First-principles data

crystal  space group  case  theory  remark  highest zone-center phonon [cm-1]  measured
WMoGeSi  P3m1  -  PET-MAD-S 1.6 (machine-learned potential)  without LO-TO splitting  449  -
AlB2-type YB2  -  -  PBE  without LO-TO splitting  597  -
tetragonal PtS  -  -  PBEsol  without LO-TO splitting  478  -
AlBP2  P-4m2  -2.25% biaxial strain in the (110) plane  PET-OMat-S (machine-learned potential)  without LO-TO splitting  679  -
ordered In0.5Ga0.5Te  P4/mmm  -  PBEsol  without LO-TO splitting  136  -
niobium titanium carbide (Nb2TiC3)  Immm  -  PBEsol  without LO-TO splitting  650  -
HfNbC2  R-3m  -  PBEsol  without LO-TO splitting  698  -
TiWRuCu  P4mm  -  MACE-MPA-0 (machine-learned potential)  without LO-TO splitting  224  -
Ga2InAs2Sb  I-4m2  -  PET-OMAD-S (machine-learned potential)  without LO-TO splitting  232  -
Zn2STe  R3m  -  PET-OMAD-S (machine-learned potential)  without LO-TO splitting  296  -
antifluorite Na2Se  Fm-3m  -  PBEsol  without LO-TO splitting  181  -
GaBPSb  P3m1  -  PBEsol  without LO-TO splitting  669  -
Nb-Mo compound NbMo  Cmme  -  r2SCAN  without LO-TO splitting  245  -
alpha-Zr  P63/mmc  at 3 GPa  PET-OMAD-S (machine-learned potential)  without LO-TO splitting  174  -
sodium indium oxide (NaInO2)  R-3m  -  PBEsol  without LO-TO splitting  475  -
gallium copper sulfide (GaCuS2)  P3m1  -  PET-OMAD-S (machine-learned potential)  without LO-TO splitting  378  GaCuS2 (chalcopyrite, I-42d): highest zone-centre phonon 372 cm⁻¹ (Raman spectroscopy)